Calculated properties

Within HSE06, tetragonal Cu6SnWSe8 (space group #119) is found to have a calculated largest energy gap near the Fermi level of 1.173 eV and a calculated energy of the lowest unoccupied state relative to the highest occupied state of 1.173 eV. Within LDA, tetragonal Rb2ZrBr6 (space group #87) is found to have a calculated largest energy gap near the Fermi level of 2.588 eV and a calculated energy of the lowest unoccupied state relative to the highest occupied state of 2.588 eV. Substitutional bismuth on the strontium site (Bi(Sr)) (6-fold site) in tetragonal Sr3SiO5 (space group #130) (1 in 12) was studied in DD-RSH-CAM (remark: doubtful), where its calculated largest energy gap near the Fermi level equals 3.170 eV. Within WC, a neutral thallium-site vacancy (V(Tl)) (site 2 of 2) in rhombohedral RbTlBr3 (space group #148) (40-atom cell) (remark: doubtful: the result may have an error that comes from the set-up or the analysis) is found to have a calculated largest energy gap near the Fermi level of 0.731 eV. Within r2SCAN+rVV10, substitutional titanium on the indium site (Ti(In)) in tetragonal In4PAs2Sb (space group #121) (1 in 16) is found to have a calculated largest energy gap near the Fermi level of 0.212 eV and a calculated energy of the lowest unoccupied state relative to the highest occupied state of 0.000 eV. trigonal GaBP2 (space group #156) was studied in GW (G₀W₀@HSE06), where its calculated largest energy gap near the Fermi level equals 1.143 eV and its calculated energy of the lowest unoccupied state relative to the highest occupied state equals 1.143 eV. Within DD-r2SCANH, C substituting for S in GeS2 (space group P42/nmc) (1 in 16) is found to have a calculated largest energy gap near the Fermi level of 2.000 eV, a calculated energy of the lowest unoccupied state relative to the highest occupied state of 2.000 eV, a total magnetization of the cell of 2 μ_B and a largest atomic spin magnetic moment of 0.884 μ_B. As measured, undoped GeS2 (amorphous) has an optical gap of 3.2 eV (298 K, approximate). Within rSCAN, monoclinic Ga2Al3N5 (space group #12) is found to have a calculated largest energy gap near the Fermi level of 3.178 eV and a calculated energy of the lowest unoccupied state relative to the highest occupied state of 3.178 eV. As measured, Al0.6Ga0.4N (alloy, wurtzite, P63mc) has a band gap of 4.72 eV (film, 295 K, optical transmission). Pb substituting for In (site 2 of 7) in In7GaSe6S2 (space group P3m1) (1 in 21) was studied in LDA, where its calculated largest energy gap near the Fermi level equals 0.337 eV and its calculated energy of the lowest unoccupied state relative to the highest occupied state equals 0.000 eV. MgGaAlO4 (space group Cm) was studied in WC, where its calculated largest energy gap near the Fermi level equals 3.522 eV and its calculated energy of the lowest unoccupied state relative to the highest occupied state equals 3.522 eV. Within RS-DDH+SOC, MgCd5S2Te4 (space group P1) is found to have a calculated largest energy gap near the Fermi level of 1.115 eV and a calculated energy of the lowest unoccupied state relative to the highest occupied state of 1.115 eV. Substitutional cesium on the rubidium site (Cs(Rb)) in triclinic RbICl (space group #2) (1 in 10) was studied in HSE06, where its calculated largest energy gap near the Fermi level equals 3.017 eV and its calculated energy of the lowest unoccupied state relative to the highest occupied state equals 3.017 eV.